1. tetragonal Fe6PtCo (P4/mmm), biaxial ε∥ = -1.5%, (110) plane: PBE magnetization M 2.3 μB/atom
2. tungsten diselenide, atomically thin sheet: LAK E_vac − E_CBM 3.6 eV
3. hexagonal tin carbide (P63mc), biaxial ε∥ = +3%, (0001) plane: r2SCAN harmonic average of the effective mass of holes over crystal directions 0.165 m0, mean biaxial stress (tension positive) 8.944 GPa
4. tetragonal PbTiO3 (P4mm), +2.4% biaxial strain in the (001) plane: PBEsol+U average volume per atom 13 Å³ per atom [experimental value: unstrained PbTiO3 (P4mm): volume = 12.63 Å³/atom (diffraction)]
5. monoclinic Li4ScNbN4 (P2/m), at the lattice parameters of Li4YNbN4: PBEsol average nearest-neighbor distance ⟨dNN⟩ 2.078 Å, mean bond length between the Sc site and its 6 nearest neighbours 2.274 Å
6. monoclinic Hf3NbAlSi3 (Pm): PET-OMAD-S (machine-learned potential) lowest ω_opt(Γ) (< 0 if imaginary) 98.45 cm^-1
7. trigonal Al3As2Sb (P3m1), biaxial ε∥ = +1%, (0001) plane: PBE0@PBE theoretical band-gap energy 1.6 eV
8. BiSBr, sheet, +0.75% biaxial strain in its plane: PBEsol (remark: doubtful) harmonic average of the effective mass of holes over crystal directions 0.279 m0
9. monoclinic Zn4S3Te (Cm), at 4 GPa: PBE me* 0.16 m0
10. orthorhombic NbFe (Cmmm): PW91 (remark: not the ground state) electronic density of states near the Fermi level (within about 0.2 eV) 0.814 states/eV per atom, Fermi-surface average of vF 4.922 10⁵ m/s, electron spin polarization in an energy window around EF 6.92 %, largest local spin magnetic moment μ_spin 1.732 μ_B
11. monoclinic MgSc6HfO12 (C2), biaxial ε∥ = -1%, (001) plane: PBE distance from Mg to its farthest first-shell neighbor 2.377 Å, strain component in the direction normal to (001) 1.384 %
12. rock-salt silver(I) chloride: HSE06 theoretical band-gap energy 2.4 eV [experimental value: band gap = 3.2 eV (indirect)]
13. rhombohedral GaAlSb2 (R3m): PBE (remark: without LO-TO splitting) highest phonon wavenumber at q = 0 (without LO–TO splitting) 307 cm^-1
14. hexagonal Ta2MoN3 (P-6), at the lattice parameters of Ta2NbN3: PBE average nearest-neighbor distance ⟨dNN⟩ 2.086 Å, mean bond length between the Mo site and its 6 nearest neighbours 2.187 Å
15. rhombohedral NaAu4Bi2 (R-3m): PBEsol average volume per atom 23 Å³ per atom
16. ilmenite-type manganese metastannate, +1.5% strain applied along the [1-100] axis: PET-OMat-S (machine-learned potential) average volume per atom 13 Å³ per atom [experimental value: unstrained MnSnO3 (R-3): volume = 12.02 Å³/atom (diffraction)]
17. tetragonal Pb2CuWSe6 (I4/m): PET-MAD-S 1.6 (machine-learned potential) lowest ω_opt(Γ) (< 0 if imaginary) -77.56 cm^-1
18. CuAu-ordered copper indium sulfide, uniaxially strained by +2% along [100], zero transverse strain: PBEsol lowest ω_opt(Γ) (< 0 if imaginary) 65.97 cm^-1
19. NbSi3C4 (P3m1): r2SCAN electronic density of states near the Fermi level (within about 0.4 eV) 0.144 states/eV per atom
20. rhombohedral HfTa2WC4 (R3m): MACE-MPA-0 (machine-learned potential) (remark: without LO-TO splitting) highest phonon wavenumber at q = 0 (without LO–TO splitting) 667 cm^-1
21. NbW2ReS8 (Pmm2), -2.4% biaxial strain in the (010) plane: r2SCAN+D3(BJ) electronic density of states near the Fermi level (within about 0.4 eV) 0.361 states/eV per atom, mean biaxial stress (tension positive) -6.421 GPa
22. 4H-germanium (P63/mmc): GFN1-xTB (tight binding) average volume per atom 24 Å³ per atom [experimental value: Ge (Fd-3m): volume = 22.64 Å³/atom (298 K, diffraction)]
23. carbon, atomically thin sheet, under an in-plane biaxial strain of -1%: LCBOP (force field) energy difference ΔE with respect to the unstrained lattice 6.887 meV/atom, avg. in-plane σ2D (tension > 0) -4.342 N/m
24. rhombohedral TaVC2 (R-3m): PBE electronic density of states near the Fermi level (within about 0.2 eV) 0.394 states/eV per atom, Fermi-surface average of vF 5.023 10⁵ m/s